First-principles data

AuCa$_{3}$ in Pnma by DFT (r2SCAN) -> atomic volume 33 Å^3/atom; vs experiment: volume 33.03 Å³/atom (diffraction)
Ge$_{2}$NiY in Cmcm by DFT (PBEsol) -> atomic volume 17 Å^3/atom
La$_{5}$Li$_{4}$O$_{12}$Sr$_{3}$ in Pm by r²SCAN+rVV10 -> atomic volume 14 Å^3/atom
AsDyOZn in P4/nmm by DFT (r2SCAN) -> atomic volume 17 Å^3/atom